compound & space group & theory & volume [Å3/atom] & measured \\
\hline
Cr$_2$TaB$_4$P & P$\bar{6}$m2, #187 & r²SCAN & 10 & - \\
TlNaS$_2$ & R$\bar{3}$m, #166 & r²SCAN & 22 & - \\
CoKO$_2$ & I$\bar{4}$2d, #122 & r2SCAN+U+rVV10 & 14 & CoKO2 (P4/nmm): volume 14.36 Å³/atom (diffraction) \\
K2NiF4-type potassium tetrafluorozincate & - & r2SCAN+rVV10 & 15 & volume 15.42 Å³/atom (diffraction) \\